{"compound": "YSc2As3", "space_group": "I4/mmm", "method": "r2SCAN", "unit cell dimension a [Å]": 3.974, "lattice parameter c [Å]": 16.77, "mass per unit volume [g/cm3]": 5.062, "mean distance to the closest neighbouring atom [Å]": 2.746}
{"compound": "Mg2Ir2Ga3", "space_group": "C2/m", "system": "-1.2% biaxial strain in the (001) plane", "method": "r2SCAN", "remark": "doubtful", "strain energy [meV atom⁻¹]": 2.360}
{"compound": "Pb4SSe2Te", "space_group": "F222", "system": "+3% biaxial strain in the (110) plane", "method": "PBEsol", "remark": "doubtful: it relaxed to a cell whose proportions differ from the given one's by over 8%", "strain energy [meV atom⁻¹]": 14.66, "avg. in-plane stress (+ = tension) [GPa]": 2.593}
{"compound": "Sr2PtCu", "space_group": "P6_3/mmc", "system": "biaxially strained by -3% in the (0001) plane", "method": "PBEsol", "cell volume per atom [Å^3/atom]": 29.7}
{"compound": "Nb5WCo4", "space_group": "P4/mmm", "method": "HSE06", "remark": "without LO-TO splitting", "ω_max(Γ) [cm-1]": 253}
{"compound": "Y3Co2Sn3", "space_group": "C2/m", "system": "-2.25% biaxial strain in the (001) plane", "method": "MACE-MPA-0 (machine-learned potential)", "cell volume per atom [Å^3/atom]": 21.8}
{"compound": "Zr3Co4Ge4", "space_group": "Immm", "method": "rSCAN", "average DOS within approximately ±0.4 eV of the Fermi level [states/eV per atom]": 0.685}
{"compound": "AgFeO2", "space_group": "P6_3/mmc", "system": "90° spin-spiral state", "method": "WC", "total magnetic moment per atom [μB/atom]": 0.00}
{"compound": "ScAgNiGa", "space_group": "P6_3mc", "method": "r2SCAN", "cell volume per atom [Å^3/atom]": 16.3}
{"compound": "MgZn3Se2Te2", "space_group": "Cmmm", "method": "r2SCAN", "mass per unit volume [g/cm3]": 5.993, "mean distance to the closest neighbouring atom [Å]": 2.736, "unit cell dimension a [Å]": 8.005, "length of lattice vector b [Å]": 11.06, "lattice parameter c [Å]": 3.965, "average distance from the Zn site to its 6 nearest neighbors [Å]": 2.791}
{"compound": "LaAlSiO", "space_group": "P63mc", "system": "at 7.5 GPa", "method": "r2SCAN", "calculated energy gap [eV]": 0.69}
{"compound": "Hg3PbTe4", "space_group": "P-43m", "method": "PBEsol", "mass per unit volume [g/cm3]": 7.277, "mean distance to the closest neighbouring atom [Å]": 2.877, "unit cell dimension a [Å]": 6.702, "average distance from the Hg site to its 4 nearest neighbors [Å]": 2.849}
{"compound": "Ru5CoNi2", "space_group": "I4/mmm", "system": "at p = 16 GPa", "method": "SCAN", "total magnetic moment per atom [μB/atom]": 0.23}
{"compound": "Ta4AuC2As", "space_group": "P-6m2", "system": "-0.8% biaxial strain in the (0001) plane", "method": "r2SCAN", "cell volume per atom [Å^3/atom]": 14.4}
{"compound": "RbGdSeS", "space_group": "P2/m", "method": "r2SCAN", "wavenumber of the lowest-lying optical phonon at the Brillouin zone centre (negative if imaginary) [cm-1]": 52.02}
{"compound": "SeO2", "space_group": "Pmc2_1", "system": "biaxially strained by +1% in the (010) plane", "method": "HSE06+D3", "cell volume per atom [Å^3/atom]": 15.1, "measured": "unstrained SeO2 (P42/mbc): volume 14.75 Å³/atom (286 K, diffraction)"}
{"compound": "rock-salt TaC", "system": "biaxially strained by -2.4% in the (111) plane", "method": "GW (G0W0@PBEsol)", "calculated energy gap [eV]": 0.00}
{"compound": "C6H6N2O2Te", "space_group": "P-1", "system": "at p = 2 GPa", "method": "r2SCAN+D3(BJ)", "unit cell dimension a [Å]": 4.762, "length of lattice vector b [Å]": 5.698, "lattice parameter c [Å]": 12.87, "mass per unit volume [g/cm3]": 2.569, "mean distance to the closest neighbouring atom [Å]": 1.183, "minimum first-shell distance around C [Å]": 1.078}
{"compound": "AsSb", "space_group": "P6_3/mmc", "method": "HSE06+D3(BJ)", "remark": "doubtful: it includes the strain energy of another functional's geometry", "total-energy difference E − E_C2/m [meV atom⁻¹]": 139.4}
{"compound": "YRu3AlSn", "space_group": "P-6m2", "method": "HSE06", "calculated energy gap [eV]": 0.00}
{"compound": "BaCa3O4", "space_group": "Cmmm", "system": "at 3 GPa", "method": "LDA", "cell volume per atom [Å^3/atom]": 14.6}
{"compound": "Co3Ni2", "space_group": "P4/mmm", "method": "HSE06", "calculated energy gap [eV]": 0.00}
{"compound": "MgVBr6", "space_group": "R-3", "system": "-1.5% biaxial strain in the (0001) plane", "method": "r2SCAN", "total magnetic moment per atom [μB/atom]": 0.12}
{"compound": "Ba2MnWO6", "space_group": "I4/mmm", "method": "PBEsol", "remark": "not the ground state", "ΔHf [eV atom⁻¹]": -2.56}